Calculated properties

r2SCAN gives Ag3Sc2Ba (P4/mmm, #123) a resistivity times mean free path, ρλ (along c) of 26.83 10⁻¹⁶ Ω m².
rMS-RPBEl predicts that W3Hg (Pm-3n) has a formation energy of 0.57 eV per atom.
HSE06 predicts that SnAgSc (Imm2, #44) (at the lattice parameters of ScAgGa) has a density of states within about 0.4 eV of the Fermi level of 0.424 states/eV per atom and a highest zone-centre vibration of the computed cell of 267.5 cm⁻¹.
RS-DDH predicts that LiCsS (R-3m, #166) has a calculated band gap of 2.69 eV.
PBEsol predicts that TlCdCsF4 (I4mm, #107) has an electron effective mass of 0.59 electron masses.
PET-OMat-S (machine-learned potential) predicts that MgCd3SeTe3 (R3m) has an elastic constant C44 of 11.89 GPa, a Poisson's ratio (Hill average) of 0.332, a longitudinal speed of sound in a polycrystal of 3.286 km/s, a transverse speed of sound in a polycrystal of 1.647 km/s and an elastic Debye temperature of 169.8 K.
PBEsol+DMFT predicts that 1T-PdSe2 (P-3m1, #164) has a largest lasting moment of a d shell in the paramagnet of 0.037 μB, a largest instantaneous moment of a d shell of 0.960 μB and a mass enhancement of the quasiparticles of 1.036.
r2SCAN predicts that Ga3BP4 (R3m, #160) (ε_[0001] = +1%, uniaxial) has a volume of 18.2 Å³ per atom.
HSE06 predicts that In2BBi3 (Cm, #8) has a formation energy of 0.43 eV per atom.
r2SCAN-L predicts that GaNb (Cmcm, #63) has a density of states within about 0.2 eV of the Fermi level of 0.273 states/eV per atom and a mean Fermi velocity of 4.056 10⁵ m/s.
r2SCAN predicts that La5YAu4In2 (I4mm) (on the lattice of La5YAu4Ag2) has a lowest optical phonon at the zone centre (negative if imaginary) of 23.52 cm⁻¹.
LDA predicts that Al8In (I4/mmm) (remark: doubtful) has a density of states within about 0.2 eV of the Fermi level of 0.385 states/eV per atom.
HSE06+D3(BJ) predicts that Hg3Sb2I2 (P-1, #2) has a volume of 33.9 Å³ per atom.
optB88-vdW predicts that Sn8AuAg (C222, #21) (+2% (100) biaxial strain) (remark: doubtful) has a density of states within about 0.2 eV of the Fermi level of 0.479 states/eV per atom and an energy relative to the unstrained cell of 5.347 meV/atom.
TM predicts that Ni3IrSc2 (R-3m, #166) (remark: doubtful: it includes the strain energy of another functional's geometry) has a formation energy of -0.57 eV per atom.
LDA predicts that B8 AlAs has a density of states within about 0.2 eV of the Fermi level of 0.196 states/eV per atom and a mean Fermi velocity of 6.903 10⁵ m/s.
PBEsol gives rhombohedral AlLaO3 (R-3c, #167) a lowest optical phonon at the zone centre (negative if imaginary) of 25.92 cm⁻¹, a mean lattice thermal conductivity at 300 K of 8.326 W/(m K), a lattice thermal conductivity across the c axis at 300 K of 7.626 W/(m K), a lattice thermal conductivity along the c axis at 300 K of 9.725 W/(m K) and a mean lattice thermal conductivity at 300 K with a single isotope of each element of 8.333 W/(m K). Experiment gives AlLaO3 (R-3c) a thermal conductivity of 11.5 W/(m K) (295 K, dc heated bar), a thermal conductivity of 0.32 W/(cm K), or 32 W/(m K) (single crystal, substrate at superconducting YBCO bolometer operating temperature) and a thermal conductivity of 9 W/(m K) (295 K).
PBEsol gives AlZn7 (Fm-3m, #225) a bulk modulus of 87 GPa.
PET-MAD-S 1.6 (machine-learned potential) predicts that BiCsFr2H2F4 (I4/mmm, #139) has a formation energy of -1.85 eV per atom.
PBEsol predicts that PbRhHfLi (F-43m, #216) has a lowest optical phonon at the zone centre (negative if imaginary) of 130.8 cm⁻¹, a mean electronic relative permittivity of 19.11, a mean lattice thermal conductivity at 300 K of 7.948 W/(m K), a mean lattice thermal conductivity at 300 K with a single isotope of each element of 8.022 W/(m K), a long-wavelength refractive index (mean over directions) of 4.372 and a birefringence (extraordinary less ordinary index) of 0.000.
DD-RSH-CAM gives SnAlAgTe4 (I-4, #82) a calculated smallest direct gap of 1.661 eV.
r2SCAN gives In4P3Te (Pm-3m, #221) (remark: doubtful: the cell and its end members may not have kept one structure) an energy of mixing from InTe and InP in the Fm-3m structure of 85.61 meV/atom.
r2SCAN gives Pt3MoMg2 (P4/mmm, #123) a volume of 15.4 Å³ per atom.
TPSS gives Ru2GaAl (Fm-3m) (on the lattice of Co2GaAl) a density of states within about 0.2 eV of the Fermi level of 0.665 states/eV per atom and a mean Fermi velocity of 5.904 10⁵ m/s.